Computed values

- In2CS (R3m): HSE06+D3(BJ) calculated VBM–CBM gap 0.41 eV
- zinc-blende germanium carbide (F$\bar{4}$3m): GW (G₀W₀@LDA) calculated VBM–CBM gap 2.49 eV
- MnRuP$_2$ (P2$_1$/m), -1.5% biaxial strain in the (100) plane: rev-vdW-DF2 calculated VBM–CBM gap 0.00 eV
- 1T-hafnium disulphide, +2% uniaxial strain along [11-20]: HSE06@PBE calculated VBM–CBM gap 1.76 eV [experiment: unstrained HfS2 (1T octahedral layered, P-3m1): band gap = 1.96 eV]
- tungsten triselenide (WSe$_3$) (P$\bar{4}$2$_1$m): HSE03 calculated VBM–CBM gap 0.00 eV
- AgBiO$_2$ (C2/m), +2.4% uniaxial strain along [001]: HSE06@PBE calculated VBM–CBM gap 2.38 eV
- cubic CsGeI3 (Pm-3m): GW (G₀W₀@PBE) calculated VBM–CBM gap 1.12 eV [experiment: CsGeI3 (R3m): band gap = 1.6 eV]
- MgAs2O6 (P42/mnm): HSEsol calculated VBM–CBM gap 2.39 eV
- AlBNAs (P$\bar{6}$m2), on the lattice of AlBNP: r²SCAN calculated VBM–CBM gap 0.74 eV
- TiTaC$_2$ (P4/mmm), +2% uniaxial strain along [100], other dimensions held: WC calculated VBM–CBM gap 0.00 eV
- In$_2$TeSe (Cm), -3.6% biaxial strain in the (001) plane: PBE0@PBE calculated VBM–CBM gap 2.06 eV
- hafnium titanate (HfTiO$_4$) (P$\bar{4}$m2), at 5 GPa: PBE0 calculated VBM–CBM gap 4.62 eV [experiment: HfTiO4 (orthorhombic, Pbcn): optical gap = 3.42 eV (film, annealed, indirect allowed transition, XPS Hf:Ti 0.38:0.62, optical absorption)]
- platinum(IV) sulfide (PtS$_2$), isolated sheet, on the lattice of PtSe2: HSEsol calculated VBM–CBM gap 2.12 eV
- gold monobromide (AuBr), isolated sheet: HSE calculated VBM–CBM gap 1.23 eV
- Li$_4$SrSe$_2$F$_2$ (P4/mmm): PBEsol+D3(BJ) calculated VBM–CBM gap 1.58 eV
- K$_2$AlBZrO$_6$ (R3m): PBE0@PBE calculated VBM–CBM gap 5.89 eV
- Ga$_2$SeS (P$\bar{6}$m2): r2SCAN+D3(BJ) calculated VBM–CBM gap 1.46 eV
- NiAs-type BaO (P63/mmc), -1.6% uniaxial strain along [1-100]: GGA-PBEsol calculated VBM–CBM gap 2.42 eV [experiment: unstrained BaO (phase not stated): band gap = 3.98 eV (2 K, direct, at X)]
- Mg$_2$ZnO$_3$ (P$\bar{3}$m1), +2.4% biaxial strain in the (0001) plane: GW (G₀W₀@PBE) calculated VBM–CBM gap 5.24 eV
- SnGe$_3$S$_4$ (C2/m), -1% biaxial strain in the (001) plane: WC calculated VBM–CBM gap 0.00 eV [experiment: Ge0.75Sn0.25S (Pnma): band gap = 1.4 eV (nanostructure, diffuse reflectance)]
- HfZr$_2$SnS$_8$ (C2/m), -1.5% biaxial strain in the (001) plane: GGA-PBE calculated VBM–CBM gap 0.00 eV
- Sc2Nb2CN3 (R-3m), -3% biaxial strain in the (0001) plane: GGA-PBEsol calculated VBM–CBM gap 0.00 eV
- defect chalcopyrite cadmium aluminum selenide (I$\bar{4}$), +2.4% biaxial strain in the (001) plane, other dimensions held: PBE0@PBE calculated VBM–CBM gap 3.56 eV [experiment: unstrained CdAl2Se4 (I-4): band gap = 3.08 eV (13 K, optical energy gap)]
- manganese selenate (MnSeO$_4$) (Cmcm), no spin: WC calculated VBM–CBM gap 0.00 eV
- GeSi$_3$ (P3m1): PBEsol0 calculated VBM–CBM gap 1.53 eV
- Ti$_2$InN MAX phase, at 6 GPa: PW91 calculated VBM–CBM gap 0.00 eV [experiment: Ti2InN (Cr2AlC type, P63/mmc) at ambient pressure: band gap = 0 eV (a metal, no gap)]
- BeLa3PS4 (P-43m), +1.2% biaxial strain in the (111) plane: AM05 calculated VBM–CBM gap 1.55 eV
- HgZn$_5$O$_6$ (P3m1): LDA calculated VBM–CBM gap 0.00 eV
- BaCa$_2$Bi$_2$ (Cmc2$_1$): WC calculated VBM–CBM gap 0.00 eV
- CsBa$_2$PI$_2$ (P$\bar{6}$m2), on the lattice of CsBa2PBr2: LAK calculated VBM–CBM gap 1.35 eV
- ZnCdIn$_4$Se$_8$ (C2), +1% uniaxial strain along [001]: HSE06@PBE calculated VBM–CBM gap 1.75 eV
- ScVAs$_2$I$_2$ (Cm): vdW-DF-cx calculated VBM–CBM gap 0.00 eV